{"compound": "SrCaLa₄In₂N₂", "space_group": "I4/mmm, #139", "system": "uniaxial [110] strain of +1.2%", "method": "r²SCAN", "cell volume per atom [Å³ per atom]": 27.1}
{"compound": "Ti₂HfGa₅", "space_group": "I4mm, #107", "method": "DFT-LDA", "cell volume per atom [Å³ per atom]": 15.7}
{"compound": "VMoSi2Ge2", "space_group": "Cm", "method": "HSE12", "cell volume per atom [Å³ per atom]": 13.6}
{"compound": "GdVO₄", "space_group": "P4/nbm, #125", "method": "HSE", "cell volume per atom [Å³ per atom]": 12.1, "lab value": "GdVO4 (I41/amd): volume 13.63 Å³/atom (diffraction)"}